- tetragonal BiOBr (space group P4/nmm), -3% biaxial strain in the (001) plane: LDA lowest photon energy hν with α ≥ 10 μm⁻¹ 3.511 eV, reflectance (589 nm) 23.12 %, refractive index at 589 nm 2.852, extinction coefficient k at 589 nm 0.000, refractive index at 193 nm 1.692, extinction coefficient k at 193 nm 2.136; vs expt.: BiOBr (layered BiOBr, P4/nmm): refractive index 2.2 (nanostructure, at 1550 nm, in the basal plane, spectral ellipsometry)
- pyrochlore Bi2Sn2O7 (space group Fd-3m), -1% uniaxial strain along [110]: M08-SO lowest photon energy hν with α ≥ 10 μm⁻¹ 7.126 eV, reflectance (589 nm) 11.31 %, refractive index at 589 nm 2.014, extinction coefficient k at 589 nm 0.000, refractive index at 193 nm 2.507, extinction coefficient k at 193 nm 0.000
- C3H3BrO2 (space group Cmc21, #36): rVV10 lowest photon energy hν with α ≥ 10 μm⁻¹ 2.775 eV, reflectance (589 nm) 14.10 %, refractive index at 589 nm 2.203, extinction coefficient k at 589 nm 0.000, refractive index at 193 nm 1.604, extinction coefficient k at 193 nm 0.284
- stannite Cu2ZnSiS4 (space group I-42m), -0.8% biaxial strain in the (110) plane: GGA-PBEsol lowest photon energy hν with α ≥ 10 μm⁻¹ 2.571 eV, reflectance (589 nm) 27.80 %, refractive index at 589 nm 3.220, extinction coefficient k at 589 nm 0.176, refractive index at 193 nm 2.478, extinction coefficient k at 193 nm 1.789
- Na2TaVS4 (space group P-6, #174): HSE lowest photon energy hν with α ≥ 10 μm⁻¹ 1.867 eV, reflectance (589 nm) 38.00 %, refractive index at 589 nm 3.924, refractive index at 193 nm 2.357, extinction coefficient k at 193 nm 1.690
- Ca3Mg2Cu2P4 (space group P-3m1, #164): r²SCAN lowest photon energy hν with α ≥ 10 μm⁻¹ 2.202 eV, reflectance (589 nm) 36.72 %, refractive index at 589 nm 4.053, extinction coefficient k at 589 nm 0.291, refractive index at 193 nm 1.678, extinction coefficient k at 193 nm 2.052
- InGa6P4Sb3 (space group Cm, #8), under uniaxial strain of +1.5% in the [010] direction: mTASK lowest photon energy hν with α ≥ 10 μm⁻¹ 2.411 eV, reflectance (589 nm) 31.56 %, refractive index at 589 nm 3.545, extinction coefficient k at 589 nm 0.248, refractive index at 193 nm 1.765, extinction coefficient k at 193 nm 2.689
- 4H-SnS2, +2% uniaxial deformation along [11-20], cell otherwise fixed: rev-vdW-DF2 lowest photon energy hν with α ≥ 10 μm⁻¹ 2.004 eV, reflectance (589 nm) 32.58 %, refractive index at 589 nm 3.563, extinction coefficient k at 589 nm 0.565, refractive index at 193 nm 1.765, extinction coefficient k at 193 nm 2.715; vs expt.: unstrained SnS2 (P-3m1): refractive index 2.85 (at 589 nm, middle principal value)
- stibnite Sb2S3: rev-vdW-DF2 lowest photon energy hν with α ≥ 10 μm⁻¹ 1.569 eV, reflectance (589 nm) 49.40 %, refractive index at 589 nm 5.285, extinction coefficient k at 589 nm 1.509, extinction coefficient k at 193 nm 1.827; vs expt.: refractive index 4.49 (stibnite, at 589.3 nm, lower of two directional values)
- MgPb3S3Se (space group R3m, #160), (0001) biaxial strain, ε∥ = +4.5%, ε⊥ = 0: GGA-PBEsol lowest photon energy hν with α ≥ 10 μm⁻¹ 1.881 eV, reflectance (589 nm) 47.27 %, refractive index at 589 nm 5.243, extinction coefficient k at 589 nm 0.895, refractive index at 193 nm 1.250, extinction coefficient k at 193 nm 1.455
- In4AlP4Sb (space group Imm2, #44), under 1 GPa pressure: MGGAC lowest photon energy hν with α ≥ 10 μm⁻¹ 2.996 eV, reflectance (589 nm) 27.49 %, refractive index at 589 nm 3.199, refractive index at 193 nm 1.535, extinction coefficient k at 193 nm 2.528
- H4GeNBr3 (space group R3): OFR2 lowest photon energy hν with α ≥ 10 μm⁻¹ 2.727 eV, reflectance (589 nm) 15.43 %, refractive index at 589 nm 2.294, extinction coefficient k at 589 nm 0.002, refractive index at 193 nm 1.658, extinction coefficient k at 193 nm 0.966